Computed values

Crystal  Symmetry  System  Theory  Remark  top zone-centre optical mode [cm-1]  experiment
arsenopyrite-type iridium pernitride  -  +2.4% (010) biaxial strain  HSE06  without LO-TO splitting  909  -
B2 RhAl  Pm-3m  -  PET-OMat-S (machine-learned potential)  without LO-TO splitting  273  -
ordered In0.25Ga0.75Te0.75S0.25  P3m1  P = 1.5 GPa  HSE06+D3  without LO-TO splitting  299  -
hexagonal WSi2  P6222  +1% uniaxial strain along [1-100]  r²SCAN  without LO-TO splitting  423  WSi2 (I4/mmm): highest zone-centre phonon 450 cm⁻¹ (film, Raman scattering)
Pd2CuSn4  R-3m  +3.6% shear strain between [0001] and [1-100]  PBEsol  without LO-TO splitting  222  -
MgRb2SiS4  I-42m  -  PBEsol  without LO-TO splitting  502  -
Nb2Mg3O8  C2/m  uniaxial strain ∥ [001]: -3%  HSE06  without LO-TO splitting  879  -
TaB2  P63/mmc  -  HISS  without LO-TO splitting  932  -
Mo5Ta  P-3m1  -  PET-OMat-S (machine-learned potential)  without LO-TO splitting  231  -
Mg2CdZnSe4  P3m1  -  PET-OMat-S (machine-learned potential)  without LO-TO splitting  307  -
CuNi2Hf  P4/mmm  -  PBEsol  without LO-TO splitting  242  -
Rh9Ta2Zr  P-3m1  uniaxial strain ∥ [11-20]: -2%  r²SCAN  without LO-TO splitting  262  -
Al7NP6  I-4m2  in the Ga7NP6 lattice  HSE06  without LO-TO splitting  546  -
AuNaRb2O  P4/mmm  -  PBEsol  without LO-TO splitting  414  -
VAg3Te4  P-43m  -  r²SCAN  without LO-TO splitting  259  -
V5Si  Cmmm  at 1.5 GPa  PBEsol  without LO-TO splitting  398  -
InLa2NaTe4  P2/m  -  MACE-MPA-0 (machine-learned potential)  without LO-TO splitting  139  -
ZrScN2  R-3m  -  HSE06  without LO-TO splitting  593  -
K2PtF6  Fm-3m  -  PBEsol  without LO-TO splitting  578  -
PbSnAu2Na2O4  C2  -  SevenNet-l3i5 (machine-learned potential)  doubtful: it relaxed to a cell whose proportions differ from the given one's by over 8%; without LO-TO splitting  511  -
ordered Ba2Zn0.5Cd0.5  Cmmm  -  PBEsol  without LO-TO splitting  98  -
3R-tungsten disulphide  -  applied [11-20]–[0001] shear of +4.5%  vdW-DF-cx  without LO-TO splitting  431  WS2 (P63/mmc): highest zone-centre phonon 438 cm⁻¹ (at 300 K, by infrared reflectance, on a pressed pellet)
Cs2Ag2TiS4  C222  -  PBEsol  without LO-TO splitting  409  -
VZr2Si2Ge  Cmmm  -  HSE06  without LO-TO splitting  390  -